Simulation summary

At the HSE06 level, ZnKP in P6̄m2, hexagonal (keeping the RbZnP lattice) shows a theoretical smallest direct gap of 1.208 eV, a shear modulus (Hill average) of 20.95 GPa, a Young's modulus (Hill average) of 51.06 GPa, an elastic constant C11 of 105.1 GPa, an elastic constant C12 of 29.59 GPa and an elastic constant C13 of -0.30 GPa.

According to HSE03, TaLaN₂O in Fmmm, orthorhombic has a theoretical smallest direct gap of 1.446 eV. Experiment gives TaLaN2O (alloy, Imma) a band gap of 2.0 eV (optical measurement).

According to B3PW91, AlGa₄InP₆ in Pmm2, orthorhombic (+3% uniaxial strain parallel to [001]) has a theoretical smallest direct gap of 2.686 eV.

According to rVV10, C₁₈H₁₄O₂Se₂ in P1̄, triclinic (+3% (001) biaxial strain) has a theoretical smallest direct gap of 0.970 eV.

At the AM05 level, AlCd₂AgSe₄ in Cm, monoclinic (-3% uniaxial strain parallel to [100]) shows a theoretical smallest direct gap of 0.338 eV.

According to HSE06@PBE, orthorhombic NaTaO3 in Pnma has a theoretical smallest direct gap of 4.514 eV. As measured, NaTaO3 (Pnma) has a band gap of 4.0 eV (perovskite, powder, solid-state synthesis at 850 °C).

At the PBEsol0 level, ZnSnSe₂ in P3m1, trigonal shows a theoretical smallest direct gap of 1.559 eV.

At the DD-RSH-CAM level, InHgTeI in P3m1, trigonal (+1.6% (0001) biaxial strain) shows a theoretical smallest direct gap of 1.398 eV.

According to PBEsol, ordered In₀.₂₅Ga₀.₇₅P in P4̄m2, tetragonal has a theoretical smallest direct gap of 1.290 eV.

At the PBEsol level, SrGeV₂O₈ in P3̄, trigonal shows a theoretical smallest direct gap of 3.242 eV.

At the PBEsol+D3(BJ) level, C9H5N in P-1 shows a theoretical smallest direct gap of 3.005 eV.

At the HSE06+D3(BJ) level, Mo₂WS₆ in P6̄m2, hexagonal shows a theoretical smallest direct gap of 1.944 eV.

According to r2SCAN, CaTe₂O₅ in C2/c, monoclinic has a theoretical smallest direct gap of 3.707 eV.

At the HSE06@PBE level, ordered W₀.₇₅Mo₀.₂₅O₃ in Pmm2, orthorhombic (P = 8 GPa) shows a theoretical smallest direct gap of 2.030 eV.

At the HSE06 level, monoclinic HfO2 in P21/c (+1.5% shear strain between [010] and [001]) shows a theoretical smallest direct gap of 5.774 eV, a hole mass (harmonic mean over directions) of 2.417 m_e, an energy relative to the unstrained cell of 0.846 meV/atom and a shear stress of 1.596 GPa. As measured, unstrained HfO2 (monoclinic, P21/c) has a smallest direct gap of 5.61 eV (powder, 300 K, diffuse reflectance).

At the HSE06 level, La₂CaO₄ in Fd3̄m, cubic shows a theoretical smallest direct gap of 5.394 eV.

At the GLLB-SC level, Be₂AsN₃ in Cmc2₁, orthorhombic shows a theoretical smallest direct gap of 5.822 eV.

At the r2SCANh level, Pb3MgSe4 in R-3m (+1.5% uniaxial strain along [1-100]) shows a theoretical smallest direct gap of 1.158 eV.

At the PBE0 level, ScBiAg₂Se₄ in Amm2, orthorhombic shows a theoretical smallest direct gap of 2.168 eV and a median energy of the optical transitions of 4.959 eV.

According to HSE06, Li₂MgSiTe₄ in I4̄2m, tetragonal has a theoretical smallest direct gap of 2.285 eV.

At the LDA level, Li₃TaO₄ (lithium orthotantalate) in Pmn2₁, orthorhombic shows a theoretical smallest direct gap of 5.449 eV. Experimentally, Li3TaO4 (alloy, Fm-3m) has a smallest direct gap of 4.95 eV (diffuse reflectance).

According to N12-SX, InScS₃ in Cmc2₁, orthorhombic has a theoretical smallest direct gap of 2.836 eV and a median energy of the optical transitions of 6.265 eV.

According to B3PW91, HgCu₂GeS₂Se₂ in Fmm2, orthorhombic has a theoretical smallest direct gap of 1.126 eV.

According to evGW@r2SCAN, Li2TaNbO6 in R3 has a theoretical smallest direct gap of 6.015 eV.